First-principles data

We ran r2SCAN+rVV10 on Sc2Se3 (scandium(III) selenide) (R-3m) and found that its computed smallest direct gap is 2.064 eV. In the lab, Sc2Se3 (Fddd) shows a band gap of 2.13 eV.
When zinc blende GeSi (F-43m) is calculated with GW (G₀W₀@PBE), the computed band gap is 1.1 eV. Measurements on Si0.5Ge0.5 (alloy, amorphous) find an optical gap of 1.45 eV (film, hydrogenated a-Si,Ge:H, about 50 at.% Ge, glow discharge, Tauc plot).
We ran PET-OMat-S (machine-learned potential) on C2In2Mn3Re3 (Pmmm) (remark: not the ground state) and found that its shear modulus (Hill average) is 81.54 GPa, its Young's modulus (Hill average) is 207.4 GPa and its energy relative to the P4mm order is -21.82 meV/atom.
We ran rev-vdW-DF2 on NiAs-type platinum monobismuthide (P63/mmc) (P = 1.5 GPa) and found that its density of states within about 0.2 eV of the Fermi level is 0.479 states/eV per atom and its mean Fermi velocity is 8.774 10⁵ m/s.
We ran DFT-PBE on Fe2NiSn (Ama2) and found that its formation energy is 0.0 eV per atom.
We ran PET-OMat-S+D3(BJ) (machine-learned potential) on CaLiSb (P4/nmm) (+2% equibiaxial strain in (001)) and found that its energy relative to the unstrained cell is 4.434 meV/atom and its mean in-plane stress, positive in tension is 1.421 GPa.
We ran DFT-PBE on cubic perovskite cesium calcium fluoride (+2% equibiaxial strain in (001)) and found that its computed smallest direct gap is 7.133 eV.
When CrCuSeTe (P3m1) is calculated with DFT (LDA), the magnetic moment is 0.8 μB per atom.
We ran DFT-PBE on Ba4As2O (I4/mmm) (on the lattice of Sr4As2O) (remark: doubtful: the gap is so narrow that the bands may be inverted) and found that its electron effective mass is 0.07 electron masses.
When Zn5S4Se (R3m) (-2.25% uniaxial strain along [11-20], other dimensions held) is calculated with Stillinger-Weber (force field), the energy relative to the unstrained cell is 4.117 meV/atom and the uniaxial stress, positive in tension is -3.076 GPa.
We ran PBE+D3(BJ) on InP (indium(III) phosphide) and found that its bulk modulus is 65 GPa. Experiment gives it a bulk modulus of 72.7 GPa.
When AuCuSn2 (P-3m1) is calculated with PET-OMat-S (machine-learned potential), the lowest optical phonon at the zone centre (negative if imaginary) is 75.48 cm⁻¹.
We ran PBE+D3(BJ) on WMoS4 (P-6m2) (+1% biaxial strain in the (0001) plane) and found that its volume is 18 Å³ per atom.
When SrFe2Si9 (C2/c) is calculated with DFT-PBE, the formation energy is -0.2 eV per atom.
We ran PET-MAD-S 1.6+D3(BJ) (machine-learned potential) on Ga3InTe4 (P3m1) and found that its volume is 31 Å³ per atom.
We ran DFT-PBEsol on BaHf2O6Sr (P4/mmm) (+0.75% equibiaxial strain in (001)) (remark: doubtful) and found that its energy relative to the unstrained cell is 1.783 meV/atom.
We ran DFT (LDA) on Zr2AsO (R-3m) (at 7.5 GPa) and found that its volume is 15 Å³ per atom.
We ran DFT-PBEsol on CrMoN2 (P-3m1) (under uniaxial strain of +0.75% in the [1-100] direction) and found that its volume is 9 Å³ per atom.
We ran WC on a free-standing 2D crystal of SSe3W2 and found that its computed band gap is 1.6 eV.
When Al4CuRh (P4/mmm) is calculated with MACE-MPA-0 (machine-learned potential), the elastic constant C44 is 48.81 GPa.
We ran DFT-PBEsol on pyrite-type cobalt diselenide (under uniaxial strain of +1% in the [111] direction) and found that its density of states within about 0.4 eV of the Fermi level is 0.723 states/eV per atom, its energy relative to the unstrained cell is 0.839 meV/atom and its uniaxial stress, positive in tension is 1.736 GPa.
When In2STe (Fmmm) (P = 4 GPa) is calculated with PET-OMAD-S (machine-learned potential), the volume is 25 Å³ per atom.
When PbSiO4 (Cmmm) is calculated with DFT (LDA), the density is 7.828 g/cm³, the mean distance to the nearest neighbour is 1.844 Å, the lattice constant a is 6.414 Å, the lattice constant b is 6.565 Å, the lattice constant c is 3.015 Å and the mean distance from the Si site to its 6 nearest neighbours is 1.830 Å.
We ran PBE+D3 on Hg (elemental mercury) (P6/mmm) (under uniaxial strain of -0.8% in the [0001] direction) and found that its volume is 28 Å³ per atom. Measurements on unstrained Hg (P21/c) find a volume of 45.13 Å³/atom (diffraction).